Computed values

Within HSE06, AgZn3C4O12 in #5 is found to have a calculated energy gap of 1.3 eV.

Rh4Sb3As in #6 was studied in HSE06, where its calculated energy gap equals 0.0 eV.

Within HSE06, RbAgMnCl4 in P21/m is found to have a calculated energy gap of 4.4 eV.

Within r2SCAN, AmCu2La3O8 in #99 is found to have a calculated energy gap of 0.0 eV.

Within HSE06, BiPdNd in #216 (remark: 4f levels left out) is found to have a calculated energy gap of 0.3 eV.

Within HSE06, Ba2CuMgV2F14 in C2/c is found to have a calculated energy gap of 3.2 eV.

Within HSE06, La5C2I9 in #2 is found to have a calculated energy gap of 2.0 eV.

Within HSE06, V11NiSr2O22 in #6 is found to have a calculated energy gap of 1.4 eV.

AlRbSi3O8 in #2 was studied in HSE06, where its calculated energy gap equals 6.8 eV.

MnCuSb2Se5 in #36 was studied in HSE06, where its calculated energy gap equals 0.0 eV.

RuSi4P4 in #1 was studied in GW (G0W0 from r2SCAN), where its calculated energy gap equals 2.0 eV. As measured, it has an optical gap of 1.9 eV (at an unstated temperature, by diffuse reflectance).

Within r2SCAN, Ag4Pd3 in #71 is found to have a calculated energy gap of 0.0 eV.